Formula; Symmetry; Case; Method; Mean atomic volume [Å^3/atom]; observed
CNTiV; R3m, no. 160; P = 5 GPa; r2SCAN+rVV10; 9.1; -
NiSi3TiZr; Amm2, no. 38; -; DFT (PBEsol); 14.8; -
MgSc2Sn; P4/mmm, no. 123; -; DFT (LDA); 20.9; -
AlGeNi; F-43m, no. 216; +0.8% [110] uniaxial strain; r2SCAN+SOC; 14.6; -
CuGa3Sb2Te2; P-4m2; -; DFT (r2SCAN); 28.1; -
ordered Sn0.25Si0.75; Pmn2_1, no. 31; -; DFT (r2SCAN); 23.4; -
rock-salt barium monotelluride; -; +3% isotropic strain within the (110) plane; LAK; 47.5; unstrained BaTe (Fm-3m): volume = 42.62 Å³/atom (diffraction)
ordered NbAs0.125P0.875; Cmm2, no. 35; +1.6% isotropic strain within the (010) plane; MACE-MPA-0 (machine-learned potential); 16.1; -